beta-Mg2Si by r2SCAN+D3 (remark: of the electrons alone, at long wavelengths) -> optical index n 3.55, linear birefringence 0.000; vs experiment: refractive index 4 (at 550 nm, approximate value)
alpha-CsCl (Pm-3m, No. 221) by PBE (remark: of the electrons alone, at long wavelengths) -> optical index n 1.66, linear birefringence 0.000; vs experiment: refractive index 1.64 (cubic, single crystal, at 589 nm, 298 K)
chalcopyrite ZnGeP2, at the r2SCAN geometry by PBEsol (remark: on the structure from r²SCAN, of the electrons alone, at long wavelengths) -> optical index n 3.51, linear birefringence 0.0467; vs experiment: refractive index 3.1 (chalcopyrite, mid-infrared), size of the birefringence 0.039 (single crystal, positive uniaxial)
spinel Na2MoO4 by HSEsol (remark: of the electrons alone, at long wavelengths) -> optical index n 1.66, linear birefringence 0.000; vs experiment: refractive index 1.714 (powder, at 589 nm, grain immersion)